Computed values

Calculations on AlLiH4 (P-43m) with DFT-LDA yield a calculated direct gap Eg,dir of 4.981 eV.
With DFT (PBEsol), we obtain for a neutral Hf monovacancy (8-fold site) in SnHf2SiO8 (I-4m2) (24-atom supercell, elemental reference states) a formation enthalpy of 18.03 eV.
With DFT (PBE), we obtain for the (001) face of fcc Ru (thickness t = 13.1 Å) a work function φ of 4.64 eV. As measured, Ru (P63/mmc) has a work function of 5.52 eV ((001) face, macroscopic work function).
With DFT (PBE), we obtain for a (100) film of IrSi (about 8 Å thick, with C for the outermost Si) an average nearest-neighbour interatomic distance of 2.203 angstrom, a distance between the outermost atomic planes of 6.410 angstrom and a nearest-neighbour distance from a substitution site to the rest of the slab of 1.989 angstrom.
Calculations on Na3As-type Rb3Sb with PW91 yield a calculated direct gap Eg,dir of 0.353 eV. In the lab, Rb3Sb (β, Fm-3m) shows a band gap of 1.0 eV.
With PET-OMat-S+D3(BJ) (machine-learned potential), we obtain for SrSiN2 (P21/c) a cell volume per atom of 13.6 A^3/atom. Experimentally, it has a volume of 13.71 Å³/atom (150 K, diffraction).
Calculations on the (110) face of NbNO (I41md) (thickness t = 8.4 Å) with HSE06@PBE yield an electron affinity χ of 3.90 eV.
With DFT (PBE), we obtain for the (010) face of InScYN3 (Imm2) (thickness t = 9.5 Å) a specific surface energy of 0.87 J/m^2.
With PET-OMAD-S+D3(BJ) (machine-learned potential), we obtain for an ultrathin sheet of SnO (Pmn21) (1 monolayer) a cleavage energy of 0.60 J/m^2.
Calculations on zinc-blende AlAs with MS2 yield a calculated energy band gap of 1.80 eV. Experimentally, it has a band gap of 2.17 eV (300 K, indirect).
With DFT (PBE), we obtain for a neutral P monovacancy (next to 1 Al and 3 In) in In5AlP2As3Sb (P1) (supercell of 36 atoms) a calculated energy gap between occupied and unoccupied states of 0.000 eV.
With PBE+D3, we obtain for an Al substitutional on B (site 4 of 6) in B3N2P (Cm) (1 out of 18) a calculated largest Eg near the Fermi energy of 0.871 eV and a calculated energy gap between occupied and unoccupied states of 0.871 eV.
Calculations on the (110) surface of TaTi (Pm-3m) (9.3 Å film) with rev-vdW-DF2 yield a density of electronic states g(E) within roughly 0.2 eV on either side of the Fermi level of 1.675 states/eV per atom.
With AM05, we obtain for a neutral Ti monovacancy (site 2 of 2) in Ti3ZrO8 (C222) (36-atom supercell, elemental reference states) (remark: doubtful: it includes the strain energy of another functional's geometry) a formation enthalpy of 15.10 eV.
With rVV10, we obtain for a neutral Pb monovacancy in SnPbSe2Te (R3m) (supercell of 35 atoms) an average outward breathing displacement of the defect's nearest neighbours of 0.715 angstrom and a max. displacement of host atoms of 0.793 angstrom.
With DFT-LDA, we obtain for an ultrathin sheet of GeSb2Se2Te2 (R3m) (1 monolayer) (remark: doubtful) a VBM depth below vacuum of 4.62 eV.
With r2SCAN meta-GGA, we obtain for the (110) face of TaAs (I41md) (thickness t = 6.1 Å) a specific surface energy of 1.96 J/m^2.
Calculations on the (001) face of fcc Ir (thickness t = 7.7 Å) with r2SCAN meta-GGA yield a density of electronic states g(E) within roughly 0.2 eV on either side of the Fermi level of 1.419 states/eV per atom.
Calculations on the (100) surface of NbNiAl2 (I-4m2) (3.8 Å film) with DFT (PBE) (remark: doubtful: it includes the strain energy of another functional's geometry) yield a specific surface energy of 1.71 J/m^2.
Calculations on an ultrathin sheet of AlN with HSE06@PBE yield a VBM depth below vacuum of 6.23 eV.
Calculations on the (10-10) surface of wurtzite GaN (P63mc) (11.2 Å film) with optB88-vdW yield a VBM depth below vacuum of 5.82 eV. In experiments on GaN (P63mc), the ionisation energy is 7.5 eV (p-type; sum of electron affinity and band gap).
With DFT (PBEsol), we obtain for the (110) surface of Pb3S2Se (I4/mmm) (9.0 Å film) a specific surface energy of 0.30 J/m^2.
Calculations on Mg substituting for In in InGaAl2Sb4 (P1) (1 in 4) with DFT-LDA (remark: doubtful: it includes the strain energy of another functional's geometry) yield a ΔE_sub of 0.10 eV.
Calculations on NaCl-type TlI with HSE06 hybrid DFT yield a calculated largest Eg near the Fermi energy of 2.872 eV and a calculated energy gap between occupied and unoccupied states of 2.872 eV. Experiment gives TlI (Cmcm) a band gap of 2.79 eV.